Simulation summary

| compound | space group | system | method | remark | result | observed |
|---|---|---|---|---|---|---|
| Cs2S3 (dicesium trisulfide) | No. 36 | +5.4% shear, axes [010] and [001] | r2SCAN+rVV10 | - | CBM effective mass 0.65 m_0 | - |
| WZrSe4 | No. 156 | in the unit cell of WPtSe4 | GFN1-xTB (tight binding) | - | DOS within ~0.2 eV of EF 0.506 states/eV per atom | - |
| ScInAl2N4 | I-4 | -2% biaxial strain in the (001) plane | DFT (LDA) | - | atomic volume 12.0 Å3/atom | - |
| MgHgS2 | No. 115 | - | PET-MAD-S 1.6 (machine-learned potential) | - | atomic volume 24.3 Å3/atom | - |
| Pr2NiTiO6 | Fm-3m | at 4 GPa | DFT-PBEsol | - | D(EF) 2.300 states/eV per atom; spin polarization near EF 82.39 %; highest spin magnetic moment among all atomic sites 2.035 μ_B | - |
| SnCdO2 | No. 99 | - | optB88-vdW | - | atomic volume 17.5 Å3/atom | - |
| CoNiF4 | P21/c | - | SevenNet-l3i5 (machine-learned potential) | - | GH 34.90 GPa; E_VRH 93.77 GPa | - |
| HfZrTiSiO8 | No. 3 | ε_biax = -2% in the (100) plane | DFT-PBEsol | - | ΔE vs. the undeformed cell 6.975 meV/atom; half-trace of the in-plane stress tensor (compression negative) -4.517 GPa | - |
| Hf3Ge2 | No. 127 | ε_[110] = +1.2%, uniaxial | PET-MAD-S 1.6 (machine-learned potential) | - | atomic volume 18.7 Å3/atom | - |
| orthorhombic dicalcium silicide | - | uniaxial ε_[010] = -3%, ε⊥ = 0 | LDA (VWN) | doubtful: the gap is so narrow that the bands may be inverted | harmonic average of the effective mass of holes over crystal directions 0.457 m_0 | - |
| Ag2CuAl | No. 156 | - | MACE-MPA-0 (machine-learned potential) | - | GH 31.74 GPa; E_VRH 85.18 GPa; single-crystal elastic constant C11 123.0 GPa; single-crystal elastic constant C12 70.38 GPa; single-crystal elastic constant C13 65.99 GPa; single-crystal elastic constant C33 161.2 GPa | - |
| SnSi3C2Ge2 | No. 25 | - | DFT-r2SCAN | doubtful: it includes the strain energy of another functional's geometry | heat of formation 0.40 eV per atom | - |
| SnGe2O6 | No. 5 | - | rigid-ion Morse (force field) | - | bulk modulus B 9 GPa | - |
| Ta2Nb4CN2 | No. 5 | ε_[001] = -1%, uniaxial | SCAN | - | DOS within ~0.2 eV of EF 0.305 states/eV per atom | - |
| Pb3HfNb2O9 | No. 65 | - | DFT-r2SCAN | - | mass per unit volume 9.216 g/cc; average nearest-neighbour interatomic distance 2.194 Å; unit cell dimension a 5.786 Å; cell parameter along the b axis 17.26 Å; c 4.077 Å; Nb-site bond length averaged over the 6 nearest neighbours 2.030 Å | - |
| HgZnTe2 | P3m1 | - | PET-OMAD-S (machine-learned potential) | without LO-TO splitting | highest-frequency Γ mode without LO–TO splitting 171 cm-1 | - |
| MnCr2O4 (manganese chromite) | No. 216 | ε_biax = +1% in the (001) plane | SevenNet-0 (machine-learned potential) | - | ΔE vs. the undeformed cell 0.702 meV/atom; half-trace of the in-plane stress tensor (compression negative) 0.989 GPa | - |
| YNbAs2Cl2 | No. 187 | - | LAK | - | DOS within ~0.2 eV of EF 0.693 states/eV per atom | - |
| Y2O3 | P-421c | +2.4% biaxial strain in the (110) plane, other dimensions held | DFT-r2SCAN | doubtful | harmonic average of the effective mass of holes over crystal directions 3.475 m_0 | - |
| A15 Ti3Au | - | - | DFT-r2SCAN | - | unit cell dimension a 5.087 Å; mass per unit volume 8.592 g/cc; average nearest-neighbour interatomic distance 2.619 Å; shortest Ti nearest-neighbour distance 2.543 Å; largest Ti–ligand distance in the first coordination shell 3.115 Å | a = 5.094 Å (A15) |
| Zn4SSeTe2 | P-42m | - | PBEsol+D3(BJ) | - | calculated bandgap energy 0.87 eV | - |
| MnPtPdNi | Pmmm | +1.8% shear strain between [001] and [100] | SevenNet-0 (machine-learned potential) | - | ΔE vs. the undeformed cell 0.984 meV/atom; shearing stress 1.278 GPa | - |
| Ca2AuN | No. 225 | - | DFT-PBE | doubtful: the cell is unstable against strain in DFT | single-crystal elastic constant C11 158.9 GPa; single-crystal elastic constant C12 13.99 GPa; single-crystal elastic constant C44 -23.81 GPa | - |
| SrAl3Ga | No. 67 | - | DFT-PBE | - | calculated bandgap energy 0.00 eV | - |
| SnSi7C8 | No. 6 | - | optB86b-vdW | - | CBM effective mass 0.35 m_0 | - |
| ScGe2SbSe5 | P3m1 | -0.75% biaxial strain in the (0001) plane | rev-vdW-DF2 | - | CBM effective mass 0.58 m_0 | - |
| Zn3WN4 | No. 6 | - | DFT-PBEsol | - | mass per unit volume 7.295 g/cc; average nearest-neighbour interatomic distance 1.886 Å | - |
| cubic diamond (carbon) | - | - | PET-OMat-S (machine-learned potential) | - | empirically predicted hardness HV 74.47 GPa; polycrystalline longitudinal sound velocity 17.59 km s⁻¹; transverse sound velocity vt of the polycrystalline aggregate 11.88 km s⁻¹; θD from the mean sound velocity 2160 K | Vickers hardness 7000 kgf/mm² (diamond), longitudinal speed of sound 18.2 km/s (cubic), transverse speed of sound 12.8 km/s (diamond), Debye temperature 2230 K (compiled low-temperature limit) |
| LaIrGe3 | No. 107 | ε_biax = +1% in the (001) plane | DFT-r2SCAN | - | DOS within ~0.2 eV of EF 0.301 states/eV per atom; ΔE vs. the undeformed cell 2.209 meV/atom; half-trace of the in-plane stress tensor (compression negative) 1.849 GPa | - |
| Li2MgPb | P63/mmc | - | MACE-MPA-0 (machine-learned potential) | - | bulk modulus B 29 GPa | - |
| SnGeO2 | P4/nmm | -1.5% biaxial strain in the (001) plane | rev-vdW-DF2 | - | unit cell dimension a 3.673 Å; c 9.311 Å; mass per unit volume 5.904 g/cc; average nearest-neighbour interatomic distance 2.150 Å; shortest O nearest-neighbour distance 2.095 Å; largest O–ligand distance in the first coordination shell 2.204 Å | - |
| Al2Rh | No. 123 | - | vdW-DF-C09 | - | calculated bandgap energy 0.00 eV | - |